Q: What does DFT (PBEsol) give for FeO [P42/mmc, tetragonal] (remark: not the ground state)?
A: The N(E) within ~0.2 eV of E_F is 1.010 states/eV per atom, the ⟨v_F⟩ is 1.563 10⁵ m/s, the spin polarization near E_F is -70.74 % and the maximum atom-resolved spin moment is 1.985 Bohr magnetons.
Experimentally, FeO (Fm-3m) has an ordered moment of 4.03 μB (for Fe, for the composition Fe₀.₉₉O, at 8 K, by neutron diffraction, on a powder).

Task: estimate the DFT (LDA) result for CuNiY2 [Amm2, orthorhombic].
Answer: average volume per atom 19 Å³ per atom

Task: estimate the PET-OMat-S (machine-learned potential) result for LiNa2As9 [C2/m, monoclinic].
Answer: ΔH_f 0.0 eV per atom

Q: What does hybrid DFT (HSE06) give for W2MoN3 [Cm, monoclinic] (remark: doubtful: it includes the strain energy of another functional's geometry)?
A: The ΔH_f is -0.1 eV per atom.

Task: estimate the TM result for GaAlCaPo4 [I222, orthorhombic].
Answer: ΔH_f -0.5 eV per atom

Task: estimate the r2SCAN+D3(BJ) result for Sn2Ga2Mg4CaSr [Amm2, orthorhombic].
Answer: N(E) within ~0.2 eV of E_F 0.258 states/eV per atom

Q: What does MACE-MPA-0 (machine-learned potential) give for Mo2SrSi2C [P4/mmm, tetragonal]?
A: The ΔH_f is -0.3 eV per atom.

Q: What does optB88-vdW give for AlIr2HfY [I-4m2, tetragonal] (remark: without LO-TO splitting)?
A: The highest Γ-point phonon frequency is 323 cm^-1.

Q: What does TM give for Si5C3 [Amm2, orthorhombic] (at 16 GPa)?
A: The calculated energy gap is 0.0 eV.

Q: What does MS0 give for zircon VScO4?
A: The ΔH_f is -3.1 eV per atom.

Task: estimate the rVV10 result for Hf3Se4Te2 [C2/m, monoclinic] (-1.5% biaxial strain in the (100) plane).
Answer: N(E) within ~0.2 eV of E_F 0.148 states/eV per atom, ΔE vs. the undeformed cell 2.913 meV atom⁻¹ and mean in-plane stress σ_∥ (positive = tensile) -1.049 GPa

Task: estimate the r2SCAN+rVV10 result for BaCa3O4 [Cmmm].
Answer: ΔH_f -3.1 eV per atom

Task: estimate the MACE-MPA-0+D3(BJ) (machine-learned potential) result for IF3 [Cmc21, orthorhombic] (remark: doubtful: it relaxed to a cell whose proportions differ from the given one's by over 8%; without LO-TO splitting).
Answer: highest Γ-point phonon frequency 573 cm^-1

Task: estimate the hybrid DFT (HSE06) result for ordered Cd0.75Zn0.25S [P-43m, cubic] (at 1.5 GPa).
Answer: calculated energy gap 2.2 eV

Q: What does WC give for Al5PtCo4 [P4/mmm, tetragonal] (+2.25% shear strain between [110] and [001])?
A: The calculated energy gap is 0.0 eV.

Task: estimate the DFT (r2SCAN) result for omega-phase Nb (remark: without LO-TO splitting).
Answer: highest Γ-point phonon frequency 198 cm^-1

Task: estimate the DFT (PBEsol) result for Cu3NiTi4 [P4mm, tetragonal].
Answer: ΔH_f -0.2 eV per atom

Task: estimate the DFT (r2SCAN) result for NaCl-type ScS (-1.5% uniaxial strain along [001]).
Answer: N(E) within ~0.2 eV of E_F 0.505 states/eV per atom, ⟨v_F⟩ 7.561 10⁵ m/s, ΔE vs. the undeformed cell 3.444 meV atom⁻¹ and axial stress under uniaxial loading (tensile positive) -4.230 GPa

Task: estimate the revTPSS result for Sc3ZnC [P63/m].
Answer: N(E) within ~0.2 eV of E_F 0.722 states/eV per atom

Task: estimate the WC result for RhNaBr6 [R-3, rhombohedral].
Answer: calculated energy gap 0.0 eV

Q: What does DFT (r2SCAN) give for ordered Sn1.5Si1.5Pb [Amm2, orthorhombic]?
A: The a-axis lattice constant is 4.392 Å, the unit cell dimension b is 8.760 Å, the unit-cell parameter c is 12.64 Å, the ρ is 5.834 g/cc, the nearest-neighbor distance averaged over all atoms is 2.597 Å and the shortest Sn nearest-neighbour distance is 2.642 Å.

Task: estimate the Stillinger-Weber (force field) result for zincblende ZnSe (+2.25% uniaxial strain along [110], other dimensions held).
Answer: ΔE vs. the undeformed cell 3.786 meV atom⁻¹ and axial stress under uniaxial loading (tensile positive) 2.423 GPa

Q: What does DFT (r2SCAN) give for SnAu4Sb [P4mm, tetragonal] (remark: doubtful: it relaxed to a cell whose proportions differ from the given one's by over 8%)?
A: The bulk modulus B_0 is 98 GPa.

Task: estimate the MS-PBEl result for GaInFeMn [Pmmm, orthorhombic].
Answer: N(E) within ~0.4 eV of E_F 0.473 states/eV per atom, spin polarization near E_F -4.06 % and maximum atom-resolved spin moment 3.265 Bohr magnetons